DFT results

Calculations on the cesium manganese phosphide CsMn2P2 (I4/mmm, #139) (-2.25% biaxial (110) strain at constant perpendicular cell length) with PBE yield a density of states within about 0.2 eV of the Fermi level of 0.640 states/eV per atom, a spin polarisation near the Fermi level of -65.39 %, a largest spin moment on one atom of 1.865 μB, an energy relative to the unstrained cell of 9.255 meV/atom and a mean in-plane stress, positive in tension of -3.130 GPa. Experiment gives CsMn2P2 (I4/mmm) an ordered moment of 2.94 μB (for Mn, at 3.5 K, by neutron diffraction, on a powder).
Calculations on Ge4Si3Sn (Cm, #8) (under biaxial strain of +0.75% in the (100) plane) with GFN1-xTB (tight binding) yield a density of states within about 0.2 eV of the Fermi level of 0.066 states/eV per atom.
Calculations on SrRuO3 (Pm-3m) (on the lattice of SrFeO3) with PBE yield a density of states within about 0.2 eV of the Fermi level of 0.589 states/eV per atom, a spin polarisation near the Fermi level of 4.69 % and a largest spin moment on one atom of 0.650 μB. Experimentally, unstrained SrRuO3 (Pnma) has an ordered moment of 1.4 μB (for Ru, neutron powder diffraction).
With LDA, we obtain for TaWC (P3m1) (on the lattice of TaNbC) a density of states within about 0.2 eV of the Fermi level of 0.360 states/eV per atom and a mean Fermi velocity of 6.450 10⁵ m/s.